First-principles data

| crystal | symmetry | system | functional | remark | result | measured |
|---|---|---|---|---|---|---|
| CsNiO2 | C2/c | element: Ni | PBEsol+U+V (U and V by linear response) | - | maximum local magnetic moment (PBEsol+U+V) 0.90 Bohr magnetons | - |
| CoRbF3 | Pm-3m | - | r2SCAN+U | - | total magnetic moment per atom 0.0 μB per atom | - |
| LiCa | Pm-3m | - | DFT (r2SCAN) | - | total magnetic moment per atom 0.0 μB per atom | - |
| TiCs2S3 | Cmcm | - | HSEsol | - | total magnetic moment per atom 0.0 μB per atom | - |
| Ti2O3F | Amm2 | - | r2SCANh | - | enthalpy of formation -3.4 eV atom⁻¹ | - |
| anti-La2O3-type Mg3N2 | - | - | hybrid DFT (HSE06) | - | computed smallest direct gap 2.81 eV | Mg3N2 (Ia-3): band gap 2.8 eV |
| Tb2ReOs3 | P63/mmc | - | DFT-PBE | - | calculated density 16.22 g cm⁻³; decomposition energy (negative if stable) -6 meV/atom; D(E_F) 1.08 per eV per atom | - |
| AlInCdTe4 | I-4 | - | hybrid DFT (HSE06) | - | computed smallest direct gap 1.67 eV; calculated density 5.28 g cm⁻³ | - |
| Au3Cs4F13 | I-4m2 | - | DFT (r2SCAN) | - | total magnetic moment per atom 0.0 μB per atom | - |
| Au2Ac | P6/mmm | - | DFT-PBE | - | total magnetic moment per atom 0.0 μB per atom | - |
| MoUO5 | P2221 | - | r2SCAN+rVV10 | - | average voltage vs. Li down to 0.05 V 1.02 V; lithium storage capacity with a lower cutoff voltage of 0.05 V 647 mAh/g; volume expansion on discharge to 0.05 V vs. Li metal 59 % | - |
| BeMn | Pm-3m | - | DFT (r2SCAN) | - | enthalpy of formation -0.1 eV atom⁻¹ | - |
| Zr4Sm2Sr3F28 | I-42m | - | PBE0 | 4f moments left out | total magnetic moment per atom 0.0 μB per atom | - |
| InBiBa2O6 | Fm-3m | - | DFT (r2SCAN) | - | O2 release energy 2.81 eV per molecule; relative mass loss Δm/m_0 for the first O2 release step 1.8 % | - |
| LiGa2O4H | Pm | - | DFT (r2SCAN) | - | enthalpy of formation -1.9 eV atom⁻¹ | - |
| TlBa2BiO6 | Fm-3m | - | DFT (r2SCAN) | - | enthalpy of formation -1.8 eV atom⁻¹ | - |